First-principles data

[r2SCAN+rVV10] orthorhombic TlHgF3 [#62], without spin polarization: average volume per atom = 17 Å³ per atom
[HSE] Sr3BiN [Pm-3m]: calculated minimum direct band gap = 0.94 eV, density ρ = 5.68 g cm⁻³, E_hull (compound itself excluded from the hull) = -153 meV per atom; vs measured: band gap = 0.89 eV (powder, diffuse reflectance)
[r²SCAN] tetragonal CsFePd3As2 [#139]: average volume per atom = 22 Å³ per atom
[an optimally tuned hybrid with spin-orbit coupling] rhombohedral SrCO3 [#160]: calculated band-gap energy = 8.6 eV
[r²SCAN] orthorhombic Rb3CrS4 [#37]: energy gain of the FM state over the most stable alternative spin configuration = 0.0 meV per magnetic atom
[HSE] tetragonal Li2CuGaAs2 [#122]: calculated band-gap energy = 1.0 eV
[r²SCAN] monoclinic Li4NiFe3O8 [#10]: formation energy from the elements = -1.8 eV per atom
[r2SCAN+D3] BaZn2Sb2 [Pnma]: average volume per atom = 27 Å³ per atom